Computed values

- MnFeB2O6 (P-1): PBE+U lattice constant a 4.631 Å, lattice constant b 4.664 Å, lattice constant c 5.538 Å
- Si5C3Ge2 (I-4m2, #119), (001) in-plane biaxial strain of +1.6%: DFT (PBEsol) lattice constant a 3.366 Å, lattice constant c 24.70 Å, density 3.818 g/cm³, mean distance to the nearest neighbour 2.028 Å, shortest distance from Ge to its first shell of neighbours 2.311 Å, longest distance from Ge to its first shell of neighbours 2.315 Å
- ZnInSiN3 (Cc, #9), (001) in-plane biaxial strain of +1.2%: r2SCAN meta-GGA lattice constant a 9.866 Å, lattice constant b 5.708 Å, lattice constant c 5.130 Å, density 5.755 g/cm³, mean distance to the nearest neighbour 1.857 Å, shortest distance from In to its first shell of neighbours 2.131 Å
- Ag2CuSn (P-6m2), at 12 GPa: r2SCAN meta-GGA lattice constant a 2.936 Å, lattice constant c 17.45 Å, density 10.14 g/cm³, mean distance to the nearest neighbour 2.707 Å, shortest distance from Ag to its first shell of neighbours 2.609 Å, longest distance from Ag to its first shell of neighbours 2.972 Å
- Si3Ge2Sn (P3m1): DFT (PBEsol) lattice constant a 4.016 Å, lattice constant c 9.905 Å, density 4.180 g/cm³, mean distance to the nearest neighbour 2.427 Å, shortest distance from Ge to its first shell of neighbours 2.439 Å, longest distance from Ge to its first shell of neighbours 2.546 Å
- TiGeSiO6 (P2): r2SCAN meta-GGA lattice constant a 5.276 Å, lattice constant b 5.931 Å, lattice constant c 5.423 Å, density 2.713 g/cm³, mean distance to the nearest neighbour 1.676 Å, β of the conventional cell 118.1 °
- LuGa2AlO6 (R3), R3 order with 46% unlike pairs: DFT (PBE) lattice constant a 5.168 Å, lattice constant c 13.58 Å, density 6.939 g/cm³, mean distance to the nearest neighbour 1.954 Å
- AuBr, 2D form, uniaxial ΔL/L0 = +3% along the in-plane direction orthogonal to a shortest lattice vector: DFT (PBEsol) (remark: doubtful) lattice constant a 5.826 Å, mean distance to the nearest neighbour 2.486 Å, shortest distance from Br to its first shell of neighbours 2.486 Å, longest distance from Br to its first shell of neighbours 2.486 Å
- NbHf4N5 (I4/mmm, #139), (001) in-plane biaxial strain of +4.5%: DFT (PBEsol) lattice constant a 3.302 Å, lattice constant c 22.06 Å, density 12.11 g/cm³, mean distance to the nearest neighbour 2.189 Å, shortest distance from N to its first shell of neighbours 2.149 Å, longest distance from N to its first shell of neighbours 2.336 Å
- Zn5MgS4Te2 (P3m1, #156): DFT (PBEsol) lattice constant a 3.970 Å, lattice constant c 19.86 Å, density 4.500 g/cm³, mean distance to the nearest neighbour 2.397 Å, shortest distance from Te to its first shell of neighbours 2.552 Å, longest distance from Te to its first shell of neighbours 2.771 Å
- ordered In0.5Ga0.25Al0.25As (Pmm2, #25), (100) in-plane biaxial strain of +1%: DFT (PBE) lattice constant a 4.185 Å, lattice constant b 4.257 Å, lattice constant c 12.07 Å, density 4.835 g/cm³, mean distance to the nearest neighbour 2.573 Å, shortest distance from In to its first shell of neighbours 2.657 Å
- MnP-type PdGe (Pnma, #62): DFT (PBE) lattice constant a 5.870 Å, lattice constant b 3.556 Å, lattice constant c 6.341 Å, density 8.986 g/cm³, mean distance to the nearest neighbour 2.519 Å, shortest distance from Pd to another atom 2.519 Å; vs measured: a = 5.8, b = 3.5 Å (powder, X-ray diffraction, on the paper's own axes)
- W2TiMoSe8 (Pmm2): r2SCAN+D3(BJ) lattice constant a 3.329 Å, lattice constant b 12.89 Å, lattice constant c 5.814 Å, density 7.607 g/cm³, mean distance to the nearest neighbour 2.529 Å, shortest distance from W to its first shell of neighbours 2.523 Å
- ordered Ba0.5Sr0.5TiO3 (Amm2, #38), (001) in-plane biaxial strain of +1%: DFT (PBEsol) lattice constant a 7.927 Å, lattice constant b 5.637 Å, lattice constant c 5.561 Å, density 5.569 g/cm³, mean distance to the nearest neighbour 2.070 Å, shortest distance from Sr to its first shell of neighbours 2.669 Å
- K2NaGaAs2 (Ibam), -2% biaxial strain in the (001) plane: DFT (PBEsol) lattice constant a 6.567 Å, lattice constant b 14.48 Å, lattice constant c 6.611 Å, density 3.389 g/cm³, mean distance to the nearest neighbour 2.841 Å, shortest distance from Na to its first shell of neighbours 2.914 Å; vs measured: K2NaGaAs2 (Ibam): a = 6.733, b = 14.809, c = 6.574 Å (diffraction, on the paper's own axes); unstrained K2NaGaAs2 (Ibam): density 3.25 g/cm³ (X-ray density)
- Chevrel-phase Mo6LiSe8, (0001) in-plane biaxial strain of -4.5%: DFT (PBEsol) lattice constant a 9.080 Å, lattice constant c 11.76 Å, density 7.207 g/cm³, mean distance to the nearest neighbour 2.533 Å, longest distance from Se to its first shell of neighbours 2.724 Å, strain normal to the (0001) plane 3.954 %